formula & space group & system & theory & remark & result & measured \\
\hline
MgSnO2 & I4mm & -0.5% (100) biaxial strain & rVV10 & - & lowest optical phonon at the zone centre (negative if imaginary) 200.0 cm⁻¹ & - \\
Ga2AlAs3 & P3m1 & lattice parameters set to Ga2AlP3 values & r²SCAN+D3(BJ) & - & calculated smallest direct gap 2.128 eV & - \\
SnPbCd2SeTe3 & Pm & - & HSE & doubtful: it includes the strain energy of another functional's geometry & energy of mixing from Pb2Cd2SeTe3 and Sn2Cd2SeTe3 in the Pm structure -3.054 meV/atom & - \\
HfTiAsP & P-6m2 & - & MACE-MPA-0 (machine-learned potential) & - & lowest optical phonon at the zone centre (negative if imaginary) 79.59 cm⁻¹ & - \\
ScTaN2O & Pmc21 & - & MACE-MPA-0 (machine-learned potential) & - & shear modulus (Hill average) 55.43 GPa; Young's modulus (Hill average) 147.9 GPa; Poisson's ratio (Hill average) 0.335; longitudinal speed of sound in a polycrystal 5.527 km/s; transverse speed of sound in a polycrystal 2.755 km/s; elastic Debye temperature 398.9 K & - \\
AlGaPSb & Pmc21 & - & DFT-LDA & - & volume 23.7 Å³ per atom & - \\
Sr2Bi2O7 & Imma & - & M06-SX & - & calculated band gap 2.25 eV & - \\
LuScTe2BrCl & Pmm2 & - & HSE06+D3 & - & lattice constant a 4.010 Å; lattice constant b 5.904 Å; lattice constant c 8.095 Å; density 5.116 g/cm³; mean distance to the nearest neighbour 2.745 Å; shortest distance from Lu to its first shell of neighbours 2.753 Å & - \\
Rb2TeO3 & P321 & (0001) biaxial strain, ε_∥ = +1.5%, ε_⊥ = 0 & HSE & - & calculated band gap 4.78 eV & - \\
BaSr5Se3Te3 & Cm & - & r²SCAN & - & density 4.701 g/cm³; mean distance to the nearest neighbour 3.198 Å; lattice constant a 8.018 Å; lattice constant b 13.89 Å; lattice constant c 8.042 Å; β of the conventional cell 109.4 ° & - \\
GaAl3N4 & P-43m & +1.5% biaxial strain in the (111) plane & B3LYP & - & calculated band gap 5.04 eV & Al0.75Ga0.25N (alloy, wurtzite, P63mc): band gap = 5.25 eV (film, 300 K, deep-UV photoluminescence) \\
HfCuSi2 & P4/nmm & +1.2% (001) biaxial strain & HSE & - & density of states within about 0.2 eV of the Fermi level 0.325 states/eV per atom; energy relative to the unstrained cell 3.448 meV/atom; mean in-plane stress, positive in tension 3.066 GPa & - \\
LiGaSi & P63/mmc & - & mBEEF & - & calculated smallest direct gap 0.782 eV & - \\
Cs2SiF6 & Fm-3m & - & HSE06+BSE & - & binding energy of the lowest direct exciton 1.690 eV; refractive index at 589 nm with excitons 1.470 & refractive index = 1.38 (at 589.3 nm) \\
Ba2Hf3S8 & C2/m & - & GGA-PBEsol & - & calculated band gap 1.58 eV & - \\
Ba2CuO2F2 & I4/mmm & +3.6% shear strain between [110] and [001] & r²SCAN & - & mean distance to the nearest neighbour 2.382 Å; shortest distance from F to its first shell of neighbours 2.709 Å; longest distance from F to its first shell of neighbours 2.927 Å & - \\
TaAgCu4 & F-43m & - & vdW-DF & - & lowest optical phonon at the zone centre (negative if imaginary) 81.78 cm⁻¹ & - \\
TiGeO4 & I-4m2 & (110) biaxial strain, ε_∥ = -3.6%, ε_⊥ = 0 & HSE & - & calculated band gap 4.14 eV & - \\
Sr & Fm-3m & - & r²SCAN & - & lattice constant a 6.097 Å; density 2.568 g/cm³; mean distance to the nearest neighbour 4.311 Å; shortest distance from Sr to another atom 4.311 Å & a = 6.085 Å (α, cF4), density = 2600 kg/m³ (α, fcc, 293 K) \\
CdHgZn3Te5 & R3m & - & GGA-PBEsol & - & lowest optical phonon at the zone centre (negative if imaginary) 20.13 cm⁻¹; lattice thermal conductivity across the c axis at 300 K 3.085 W/(m K) & - \\
Zr2Pt2S2Te3Se3 & Cm & - & r²SCAN & doubtful: it includes the strain energy of another functional's geometry & energy of mixing from ZrPtSSe3 and ZrPtSTe3 in the Pm structure 24.23 meV/atom & - \\
NO2 & P-1 & under 8 GPa pressure & optPBE-vdW & - & lowest optical phonon at the zone centre (negative if imaginary) 131.9 cm⁻¹ & - \\
Ru2Ni4AlGe5 & I4/mmm & - & DFT-LDA & - & density of states within about 0.4 eV of the Fermi level 0.418 states/eV per atom & - \\
GaAl3As2PSb & Cm & - & r²SCAN+D3(BJ) & - & mean electron mass 0.19 electron masses & - \\